Hg3Ge2O5 in C2
functional: DFT (r2SCAN)
theoretical band gap: 1.23 eV

orthorhombic Na6TiSi2O9 in #36
functional: DFT (r2SCAN)
theoretical band gap: 4.39 eV

tetragonal Ba3TiO5 in #140
functional: hybrid DFT (HSE06)
theoretical least direct gap: 4.13 eV

tetragonal Li2WO4 in #82
functional: DFT (r2SCAN)
volume: 10.4 Å³ per atom
measured: Li2WO4 (C2/c): volume = 10.36 Å³/atom (diffraction)

NaSi2P5 in C2/m, temperature: 300
functional: Boltzmann equation in PET-MAD, on a structure that the potential relaxed and DFT didn't
share of the lattice thermal conductivity that is tunnelling between modes at 300 K by the Boltzmann equation in a learned potential: 5 %
share of the heat-carrying phonons' scattering that is by four-phonon collisions at 300 K by the Boltzmann equation in a learned potential: 14 %
free path beyond which half of the heat is carried at 300 K by the Boltzmann equation in a learned potential: 14.4 nm

rhombohedral K3TbF6 in #146
functional: DFT (r2SCAN)
electronic permittivity: 1.92
lowest optical vibration at Γ: 92 cm⁻¹
highest vibration at Γ, with the longitudinal shift: 466 cm⁻¹
mean frequency of the polar vibrations: 151 cm⁻¹

monoclinic SrAl2I8 in #13
functional: r²SCAN+rVV10
formation energy: -1.08 eV per atom

tetragonal Na4AuCd in #97, wavelength: 633, thickness: 10
functional: PBEsol, from the optical spectrum
plasma energy of the free electrons: 5.79 eV